HSE06 run on tetragonal ordered RbZn₀.₅Cd₀.₅As (P4̄m2) finished: theoretical smallest direct gap = 0.730 eV
DD-RSH-CAM run on monoclinic SnS₂O₈ (C2/m), at 3 GPa finished: theoretical smallest direct gap = 7.172 eV
HSE06 run on AlGaO3 (C2/c), -0.8% biaxial strain in the (001) plane finished: theoretical smallest direct gap = 5.133 eV; vs experiment: AlGaO3 (alloy, R-3c): band gap = 6.45 eV (film, XPS energy-loss onset)
GW (G0W0 from r2SCAN) run on cubic BaPbSc₄O₈ (barium lead scandium oxide) (F4̄3m) finished: theoretical smallest direct gap = 4.142 eV
LDA run on RbLiZnTe2 (I-4m2), on the lattice of KLiZnTe2 finished: theoretical smallest direct gap = 1.821 eV
r²SCAN run on monoclinic C₇H₆Cl₄N₂O₂ (Cc) finished: theoretical smallest direct gap = 3.069 eV
r²SCAN run on orthorhombic ordered AlP₀.₄As₀.₂Sb₀.₄ (Imm2) finished: theoretical smallest direct gap = 1.214 eV
PBEsol run on 51R-SiC (R3m), +2.4% uniaxial strain along [0001] finished: theoretical smallest direct gap = 2.950 eV; vs experiment: unstrained SiC (3C, F-43m): smallest direct gap = 6.0 eV (298 K)
DD-r2SCANH run on monoclinic TeSe₃O₈ (Pm), -1% uniaxial strain along [010] finished: theoretical smallest direct gap = 5.642 eV, median energy of the optical transitions = 9.106 eV
r2SCAN50 run on Ba2SiO4 (P21/m), -3.6% biaxial strain in the (100) plane, other dimensions held finished: theoretical smallest direct gap = 9.657 eV
HSE06 run on SrTiF6 (Fm-3m) finished: theoretical smallest direct gap = 7.082 eV
HLE17 run on CdPbSeTe (P4/nmm) finished: theoretical smallest direct gap = 1.366 eV
HSE06 run on monoclinic SnWO₅ (tin tungsten oxide) (C2), +3% uniaxial strain along [010] finished: theoretical smallest direct gap = 4.001 eV
HSE06 run on rhombohedral Li₃SbS₃ (R3̄), -2% biaxial strain in the (0001) plane finished: theoretical smallest direct gap = 3.165 eV
DD-RSH-CAM run on monoclinic Ga₂Al₂NP₃ (Cm) finished: theoretical smallest direct gap = 1.214 eV
DD-RSH-CAM run on rhombohedral F (R3̄m) finished: theoretical smallest direct gap = 14.15 eV